Calculated properties

Crystal, Symmetry, System, Method, Remark, Result, lab value
Ru5 Si1 Ti4, #123, -, SCAN+rVV10, -, electronic density of states near the Fermi level (within about 0.2 eV) 0.155 states/eV per atom, -
As3 Ga7 N2 P2, #1, "neutral phosphorus on the nitrogen site (site 1 of 2), 28-atom cell", DFT-r2SCAN, -, average nearest-neighbor outward relaxation at the defect site 0.268 angstrom; greatest distance moved by any host atom 0.322 angstrom, -
Hf3 Pt1 S4 Te4, #10, "neutral sulfur interstitial, 24-atom cell, from the pure elements", rVV10, -, defect formation enthalpy ΔH_f -0.30 eV, -
Nb1 W8, #139, -, DFT-PBEsol, without LO-TO splitting, maximum zone-center phonon frequency (no LO-TO splitting) 254 1/cm, -
LaCu2Zn4, I4/mmm, "Y substituting for La, 1 in 4", TM, doubtful: it includes the strain energy of another functional's geometry, energy of substitution -0.25 eV, -
Al1 In2 P1 Sb2, #6, -, PET-OMAD-S (machine-learned potential), -, E_form -0.12 eV per atom, -
Ge1 Ti2, #157, "silicon incorporated on the germanium sublattice (site 1 of 2), 1 in 9", DFT-r2SCAN, -, energy of substitution -0.28 eV, -
copper(I) chromite, #63, "neutral chromium vacancy defect, 32-atom cell", DFT-HSE06, -, calculated largest E_g near the Fermi energy 1.139 eV; calculated energy separation between the highest filled and lowest empty states 0.911 eV; total spin magnetic moment of the cell 2 Bohr magnetons; maximum spin magnetic moment on a single atom 2.580 Bohr magnetons, undoped CuCrO2 (R-3m): band gap = 3.2 eV
Y7Pt2Se2, Imm2, "neutral Y vacancy (next to 2 Pt and 2 Se), 33-atom cell", DFT-HSE06, -, electronic density of states near the Fermi level (within about 0.4 eV) 0.597 states/eV per atom, -
In6AlGaPtO8, F-43m, -, DFT (LDA), -, In₆Ga₂PtO₈–In₆Al₂PtO₈ mixing energy (Fm-3m endmembers as reference) -0.050 meV/atom, -
FeCoSn4, I422, "neutral Sn-on-Fe antisite, 24-atom cell, from the pure elements", MACE-MPA-0 (machine-learned potential), -, defect formation enthalpy ΔH_f 1.76 eV, -
(100)-oriented Ir1 O4 Ta1 surface, #12, 5.9 Å film, sX-LDA, -, calculated E_gap 2.62 eV, -
Ca1 La1 Sr2 Te4, #10, -, DFT-r2SCAN, -, volume per atom 35.3 A^3/atom, -
(10-10)-oriented O6 Ti2 W1 surface, #162, 12.9 Å film, DFT-PBEsol, doubtful: the cell isn't fully relaxed, γ_surf 1.44 J m-2, -
Al4 As3 Ga1 P2, #160, "cadmium incorporated on the gallium sublattice, 1 in 4", DFT-r2SCAN, "doubtful: the moment doesn't fit the electron count, so bands are partly filled on this k-mesh", total spin magnetic moment of the cell 0.556 Bohr magnetons; maximum spin magnetic moment on a single atom 0.093 Bohr magnetons, -
Cu1 O8 P2 Sr2, #12, -, DFT-PBEsol, not the ground state, unit-cell parameter a 11.49 angstrom; b-axis length 5.071 angstrom; c-axis length 6.553 angstrom, "a = 11.515, b = 5.075, c = 6.574 Å (on the paper's own axes)"